Compound  Symmetry  System  Functional  Remark  Result  measured
Sr-Mg-Pd compound SrMg2Pd2  I4/mmm  -  phonons alone in r2SCAN, at 300 K  -  mean free path of electrons at 300 K in r2SCAN 24.7 nm  -
Al3Na4Si3O12Cl  P6_3  -  r²SCAN  -  largest longitudinal piezoelectric stress coefficient 0.17 C/m²; largest longitudinal piezoelectric strain coefficient 2.1 pC/N; largest longitudinal piezoelectric voltage coefficient 52.2 mV m/N; largest piezoelectric shear coefficient 4.5 pC/N; hydrostatic piezoelectric coefficient 1.6 pC/N; largest coupling of a longitudinal thickness vibration 0.7 %  -
yttrium zirconium tantalum oxide YZr2TaO8  P2/c  -  a calculation of effective masses (r2SCAN on HSE06's structure, without spin-orbit coupling)  -  mean hole mass in r2SCAN 1.51 mₑ; density-of-states mass of the electrons 2.17 mₑ; electron mass in the lightest direction 1.15 mₑ; electron mass in the heaviest direction 3.30 mₑ; electrons' distance to the next band at their edge 0.43 eV; density-of-states mass of the holes 2.44 mₑ  -
CsNbB2O6  Pmn21  -  r2SCAN, of the electrons alone, at long wavelengths  -  refractive index 1.799; birefringence 0.074  -
potassium niobium oxide KNbO3  R-3  -  r2SCAN, on the structure from HSE06, of the electrons alone, at long wavelengths  -  refractive index in r2SCAN 1.882; birefringence in r2SCAN 0.317  KNbO3 (Amm2): refractive index 2.2 (single crystal, at 633 nm), size of the birefringence 0.1478 (single crystal)
barium hafnium fluoride BaHfF6  R-3  -  r²SCAN  -  net magnetic moment 0.0 μB per atom  -
sodium tantalum oxide Na3TaO4  C2/m  -  r²SCAN  -  static dielectric constant 7  -
Li2MgZnSb2  I-42d  -  HSE  -  theoretical least direct gap 1.53 eV  -
Sc-W-Tc-Os compound ScWTcOs  F-43m  -  r²SCAN  -  phonon-limited resistivity at 300 K along the best direction in r2SCAN 9.25 μΩ cm; ratio of the highest to the lowest resistivity by direction in r2SCAN 1; phonon-limited resistivity at 77 K by Ziman's formula in r2SCAN 1.19 μΩ cm; rise of the phonon-limited resistivity with temperature at 300 K in r2SCAN 0.375 % per K; Drude lifetime of the electrons at 300 K in r2SCAN 48.2 fs; plasma energy in r2SCAN 3.31 eV  -
lithium aluminum silicide LiAlSi  F-43m  -  HSE  -  volume 17 Å³ per atom  volume 17.38 Å³/atom (diffraction)
YbRu2SiP  I4mm  -  r²SCAN  -  formation energy -1.0 eV per atom  -
Hg3Ge3Si5O17  P1  -  HISS  -  theoretical band gap by HISS 3.39 eV; theoretical excess of the least direct gap over the band gap by HISS 0.07 eV  -
Ti2O3S  C2/m  -  r²SCAN  -  net magnetic moment 0.0 μB per atom  -
PbSeO3  P2_1/m  -  r2SCAN+rVV10  -  net magnetic moment 0.0 μB per atom  -
terbium nickel antimonide TbNi2Sb2  P4/nmm  -  r²SCAN  4f levels left out  theoretical band gap 0.0 eV  -
SnYSbO6  P4_2nm  -  a calculation of effective masses (r2SCAN on HSE06's structure, without spin-orbit coupling)  -  distance from the holes' edge to the other spin's 0.00 eV  -
strontium gallium silicide Sr2GaSi3  P3m1  -  GGA-PBEsol  -  resistivity at 300 K 52 μΩ cm  -
Na2Li2Cu4S5  R-3m  -  r2SCAN, for the best-conducting or the mean polarisation  -  energy of the lowest plasmon for the best-conducting or the mean polarisation 1.84 eV  -
Li2CoO3  Fddd  -  derived from harmonic phonons (r2SCAN+U, with PBEsol+U's Born charges)  -  harmonic heat capacity per volume at 298 K by r2SCAN+U 3.70 MJ/(m³·K)  -
scandium ruthenium phosphide ScRuP  P-62m  wavelength: 633, thickness: 10  r2SCAN+rVV10  -  least plasma energy over polarisations 1.54 eV; reflectance at 633 nm 46 %; plasmonic quality −ε1/ε2 at 633 nm 0.00; lightness L* 74; redness a* 0.00; yellowness b* 0.00  -
zinc gallium selenide ZnGa2Se4  P-42c  -  r²SCAN  -  density 5.10 g/cm³; energy above competing phases -22 meV/atom; cohesive energy 3.23 eV/atom  ZnGa2Se4 (tetragonal): density 5.215 g/cm³ (calculated from X-ray cell)
K3NbWO7  P21/m  -  HSE  -  theoretical band gap 3.0 eV  -
rubidium titanium oxide Rb2Ti2O5  C2/m  -  HSE  -  electronic permittivity 3.19; lowest optical vibration at Γ 55 cm⁻¹; highest vibration at Γ, with the longitudinal shift 948 cm⁻¹  -
rhombohedral BiBaO3  R-3  -  HSE  -  theoretical least direct gap 1.82 eV  -
strontium bismuth telluride SrBi2Te4  R-3m  -  r²SCAN  -  volume 37 Å³ per atom  -
In7GeIrO8  F-43m  -  r²SCAN  -  ratio of the best direction's lattice thermal conductivity to the worst's at 300 K by the Boltzmann equation in r2SCAN 1.00; lattice thermal conductivity in its worst direction at 300 K by the Boltzmann equation in r2SCAN 5.56 W/(m K); mean width of the phonons, as a share of their frequency, in r2SCAN at 300 K 3.5 %; lattice thermal conductivity in its best direction at 300 K by the Boltzmann equation in r2SCAN 5.56 W/(m K); free path beyond which half of the heat is carried at 300 K by the Boltzmann equation in r2SCAN 73.2 nm; mean lattice thermal conductivity with one isotope of each element at 300 K by the Boltzmann equation in r2SCAN 5.56 W/(m K)  -
potassium manganese gold arsenide KMn2AuAs2  I4mm  -  r2SCAN+rVV10, averaged at 300 K  -  mean hole mass 0.44 mₑ  -
Pm2Ge3Te5Br2  Imm2  -  a learned potential, which relaxed it where DFT didn't  -  volume, as a learned potential alone relaxes it 31.22 Å³ per atom; formation energy, as a learned potential alone relaxes it -0.884 eV per atom; energy above rivals, as a learned potential alone relaxes it 101 meV per atom  -
ThOTe  P4/nmm  -  r²SCAN  -  formation energy -2.9 eV per atom  -
strontium lead titanium oxide SrPb3Ti4O12  I4mm  temperature: 300, bands: hse06, carriers: holes, doping: 19  strained cells' stresses (r2SCAN)  -  longitudinal modulus, as AMSET was given it 115 GPa  -
CuInGe2P4  Pc  -  r²SCAN  -  electron mass in the lightest direction 0.28 mₑ; electron mass in the heaviest direction 1.29 mₑ; density-of-states mass of the electrons 1.73 mₑ; electrons' distance to the next band at their edge 0.27 eV; electrons' least distance to the next band, among the states near their edge 0.01 eV; distance from the electrons' edge to the other spin's 0.00 eV  -
LiCa2ScSe4  Cmmm  -  r2SCAN+rVV10  -  lowest optical vibration 76 cm⁻¹; highest vibration at Γ, with the longitudinal shift 296 cm⁻¹; frequency of Li in step with its own copies 144 cm⁻¹  -